Zr4FeCoAs2 in Pm by DFT (r2SCAN) → calculated E_gap 0.00 eV
Mg2In2Te5 in P-3m1 by hybrid DFT (HSE06) → calculated E_gap 1.12 eV
Na2BiInSe4 in P2/m by hybrid DFT (HSE06) → calculated E_gap 1.28 eV
Ba3PN in Pmc21 by hybrid DFT (HSE06) → calculated E_gap 1.66 eV
CrUMoO6 in P-31c by r2SCAN+U → calculated E_gap 1.17 eV
La3Ga5SnO14 in P321 by hybrid DFT (HSE06) → calculated E_gap 5.18 eV; vs expt.: band gap 4.6 eV (UV-vis absorption edge)
Cs2Cu2CdBr6 in C2/m by hybrid DFT (HSE06) → calculated E_gap 1.81 eV
CeFeGeH2 in P63/mmc by DFT (r2SCAN) → calculated E_gap 0.00 eV
Ba2NbO3N in Immm by hybrid DFT (HSE06) → calculated E_gap 1.28 eV
NaBiPo2 in R-3m by hybrid DFT (HSE06) → calculated E_gap 0.76 eV
Ag2Cu3Cl8 in P-1 by DFT (r2SCAN) → calculated E_gap 0.29 eV
PtGeS4 in C2/m by hybrid DFT (HSE06) → calculated E_gap 1.95 eV
Fe2ZrI8 in C2/m by r2SCAN+U+rVV10 → calculated E_gap 1.77 eV
Na3WF8 in C2/c by hybrid DFT (HSE06) → calculated E_gap 3.40 eV
PbZrO3 in Cm by GW (G0W0 from r2SCAN) → calculated E_gap 4.02 eV
Cs4Sm3TmSe8 in R-3m by r2SCAN+rVV10 (remark: 4f levels left out) → calculated E_gap 2.06 eV
Rb2Pu3AsO12 in P1 by hybrid DFT (HSE06) → calculated E_gap 1.95 eV
C4H6O6Zn in P21/c by hybrid DFT (HSE06) → calculated E_gap 4.13 eV
C9H15CoNO7P2 in Cc by hybrid DFT (HSE06) → calculated E_gap 5.02 eV
Sc3Hf3NbN8 in R-3m by hybrid DFT (HSE06) → calculated E_gap 0.00 eV
pyrochlore Nd2Zr2O7 by hybrid DFT (HSE06) (remark: 4f levels left out) → calculated E_gap 5.12 eV
CsPO3 in P21/c by DFT (r2SCAN) → calculated E_gap 6.08 eV
Ti6AuBi in Pm-3 by DFT (r2SCAN) → calculated E_gap 0.00 eV
Ca3UZr2N6 in C2/m by DFT (r2SCAN) → calculated E_gap 0.00 eV